HSE06 predicts that a Cd_Li center in NaLiPo in P4/nmm, No. 129 (1/8 substitution) has a theoretical largest eigenvalue gap in the neighborhood of the Fermi level of 1.070 eV and a theoretical HOMO-LUMO gap of 0.000 eV.
DD-RSH-CAM gives MnF2 in Pbcn a theoretical largest eigenvalue gap in the neighborhood of the Fermi level of 8.412 eV, a theoretical HOMO-LUMO gap of 8.412 eV and a largest local spin magnetic moment μ_spin of 4.720 μB. Experimentally, MnF2 (P42/mnm) has an ordered moment of 5.12 μB (for Mn, neutron powder diffraction). Experimentally, MnF2 (rutile, P42/mnm) has a band gap of 9.0 eV.
r²SCAN predicts that Cs3RbBr4 in I4/mmm, No. 139 has a theoretical largest eigenvalue gap in the neighborhood of the Fermi level of 4.860 eV and a theoretical HOMO-LUMO gap of 4.860 eV.
r2SCANh predicts that a neutral V_In center in KInH in R-3m, No. 166 (periodic cell with 24 atoms) has a theoretical largest eigenvalue gap in the neighborhood of the Fermi level of 0.347 eV and a theoretical HOMO-LUMO gap of 0.000 eV.